Computed values

GaN / a calculation of effective masses (r2SCAN on HSE06's structure, without spin-orbit coupling) / lowest hole effective mass in any crystal direction 1.48 m_0 / largest principal effective mass of holes 1.60 m_0 / separation ΔE between the top valence band and the next lower band at the hole band edge 0.00 eV / smallest vertical gap to the next band up among states near the conduction band edge 2.36 eV / closest approach in energy of the top valence band to the next lower band around the VBM 0.00 eV [experiment: hole mass = 0.6 m_e (300 K)]
ZnLi2O2 (P4_2/nmc) / HSE / calculated band gap 4.3 eV
AgCNO (Cmcm) / HSE / calculated band gap 3.2 eV [experiment: optical gap = 4.0 eV (optical)]
RbBF4 (I-42m) / r2SCAN+rVV10 / ΔHf -3.2 eV/atom [experiment: RbBF4 (Pnma): formation enthalpy = -3.247 eV/atom (298.15 K, National Bureau of Standards critical evaluation of thermochemical measurements)]
RhScLi2Si2 (P-1) / r²SCAN / ΔHf -0.6 eV/atom
HBO2 (P1) / r²SCAN / mean atomic volume 7 Å³ per atom [experiment: HBO2 (P21/c): volume = 8.88 Å³/atom (diffraction)]
MgPt5P (P4/mmm) / r²SCAN / calculated band gap 0.0 eV
RhFe2Ge (F-43m) / r²SCAN / net magnetic moment μ 1.4 μB per atom
YCCl (C2/m) / r2SCAN+rVV10, from the Fermi surface / average plasma frequency ωp 3.96 eV
TlLa3N (Pm-3m) / r²SCAN / net magnetic moment μ 0.0 μB per atom
PdSr2LiH6 (P4/mmm) / anisotropic Eliashberg theory in r2SCAN / anisotropic Migdal–Eliashberg critical temperature Tc calculated with r²SCAN 12.0 K
Zr7Ga (C2/c) / r²SCAN / ρ 6.64 g/cc / energy above the convex hull of competing phases 81 meV/atom / cohesive energy 5.45 eV/atom / total density of states (TDOS) at EF 0.98 per eV per atom
FeLa2LiO6 (R-3) / r2SCAN+U / ΔHf -2.8 eV/atom
Mo6AgSe2S6 (R-3) / r²SCAN / mean atomic volume 19 Å³ per atom
CuPt-ordered Ga0.5Al0.5As (R3m) / r²SCAN / mean atomic volume 23 Å³ per atom
BiTeI (Pnma), temperature: 600, bands: hse06, doping: 20 / Boltzmann transport at a constant relaxation time (r2SCAN's bands fitted to HSE06's, with spin-orbit coupling) / Seebeck coefficient at 600 K and an electron concentration of 10²⁰ cm⁻³ in the constant relaxation time approximation -197 μV/K / conductivity effective mass at an electron concentration of 10²⁰ cm⁻³ and 600 K 0.79 m_0 / n-type Fermi surface complexity factor Nv*K* at 10²⁰ cm⁻³ and 600 K 1.4 / (S²σ)_max for electron doping (CRTA, τ = 10 fs, T = 600 K) 14.1 μW/(cm K²) / doping-optimised n-type power factor along the most favourable axis at 600 K for a 10 fs scattering time 31.9 μW/(cm K²) / thermoelectric power factor (PF) anisotropy ratio, best/worst axis, with electron doping optimized for the best axis (T = 600 K) 8.5
RbNa2BN2 (Immm) / r²SCAN / electronic dielectric constant 3.31 / frequency of the lowest Γ-point optical mode 106 1/cm / maximum phonon frequency ω_max at Γ (with NAC) 1748 1/cm / mean polar phonon frequency 137 1/cm
InLi3Te2I2 (P4/mmm) / r2SCAN+rVV10 / ρ 4.96 g/cc / cohesive energy 2.84 eV/atom / total density of states (TDOS) at EF 0.20 per eV per atom
Ir2Y (P6_3/mmc) / r2SCAN, from the Fermi surface / average plasma frequency ωp 1.74 eV
YSbBr6 (P312) / r2SCAN+rVV10 / ρ 4.23 g/cc / energy above the convex hull of competing phases 10 meV/atom / cohesive energy 3.39 eV/atom
ZrInCl4F (C2/m) / r2SCAN+rVV10 / ΔHf -2.1 eV/atom
HfBa2S4 (I4/mmm) / r²SCAN / ρ 4.99 g/cc / cohesive energy 5.42 eV/atom
Rb2LiScB2O6 (P-3m1) / HSE / calculated minimum direct band gap 5.82 eV / ρ 3.79 g/cc / energy above the convex hull of competing phases 104 meV/atom
PbSr (Pm-3m) / LDA / ρ 7.67 g/cc / total density of states (TDOS) at EF 0.53 per eV per atom